DFT results

formula; space group; system; method; remark; result; experimental value
La3Co2Ni4; C2/m; -; PBEsol; -; mean density of states in a window of roughly ±0.4 eV centred on EF 0.908 states/eV per atom; -
CaLa2Ni4Ga2; C2/m; -; MS-B86bl; doubtful: it includes the strain energy of another functional's geometry; formation energy from the elements -0.4 eV atom⁻¹; -
VIr3 (0001) surface; P63/mmc; thickness t = 8.6 Å; r²SCAN; -; E_surf 2.8 J m-2; -
CsHgAlF6; P312; neutral F self-interstitial, 27-atom supercell, referenced to the pure elements; SevenNet-l3i5 (machine-learned potential); -; defect formation energy -0.8 eV; -
BaH2Sn2O4; P21/m; Pb substituting for Ba, 1 in 4; SOGGA11-X; -; "calculated widest gap in the density of states around EF 4.333 eV; calculated ε(lowest unoccupied) − ε(highest occupied) 4.333 eV"; -
Hf3Se2; I4/mmm; sheet, 3 layers; MS0; doubtful; workfunction 3.9 eV; -
KAs2 (0 1 0) surface; C2/m; thickness t = 10.9 Å; r2SCAN+D3(BJ)-ATM; -; E_vac − E_CBM 3.1 eV; -
ErOs2Si2; I4/mmm; -; PBEsol; -; cell volume per atom 16 Å³/atom; volume = 16.31 Å³/atom (diffraction)
CsTaSBr4; C2; -; r²SCAN; doubtful: it includes the strain energy of another functional's geometry; formation energy from the elements -1.5 eV atom⁻¹; -
Mg3ZnS2Se2; Pm; -; PBEsol; -; calculated electronic band gap 2.3 eV; -
HfPdIn2; P4/mmm; neutral antisite In on the Pd sublattice, periodic cell with 32 atoms; MS-PBEl; -; mean density of states in a window of roughly ±0.4 eV centred on EF 0.382 states/eV per atom; -
Ge3C; Imm2; -; AM05; -; calculated electronic band gap 0.0 eV; -
MnPd3Au2Ni6; Pmm2; -; PBEsol; -; average distance from Au to its 12 nearest neighbors 2.676 Å; -
FeHgO; C2/m; (100) surface, 4.3 Å film; HSE06; doubtful; calculated electronic band gap 0.9 eV; -
Ta4W5; P-3m1; -; PET-OMAD-S (machine-learned potential); -; wavenumber of the lowest-lying optical phonon at the Brillouin zone centre (negative if imaginary) 87.85 cm-1; -
MgCN2 (magnesium cyanamide); P63/mmc; (11-20)-oriented surface, thickness t = 6.5 Å; SCAN+rVV10; -; calculated electronic band gap 3.9 eV; -
BaIrGa2; P63/mmc; -; SG4; -; mean density of states in a window of roughly ±0.2 eV centred on EF 0.782 states/eV per atom; -
Co (cobalt); -; (0001)-oriented film, about 10 Å thick, with rhodium in place of the outermost cobalt; HISS; -; "mean density of states in a window of roughly ±0.2 eV centred on EF 0.280 states/eV per atom; electron spin polarization in an energy window around EF -13.59 %; maximum local spin moment 2.061 μB"; -
TaMo3C2N2 (11-20) surface; P-6m2; thickness t = 5.8 Å; r²SCAN; -; E_surf 3.0 J m-2; -
Bi2S2Se (0 1 0) surface; Immm; thickness t = 13.8 Å; LDA; -; E_vac − E_CBM 4.7 eV; -
Zr2AgAl2 (1 0 0) surface; P4/mbm; thickness t = 6.6 Å; r²SCAN; -; calculated electronic band gap 0.0 eV; -
Pt8ZnIn5Ga2; Amm2; -; r²SCAN; -; mean density of states in a window of roughly ±0.4 eV centred on EF 0.309 states/eV per atom; -
NaMg2AlS4 (1 0 0) surface; I-42m; thickness t = 12.0 Å; OFR2; doubtful: it includes the strain energy of another functional's geometry; E_surf 0.8 J m-2; -
CaCu8As4 (1 0 1) surface; I4/m; thickness t = 7.1 Å; r²SCAN; -; workfunction 4.7 eV; -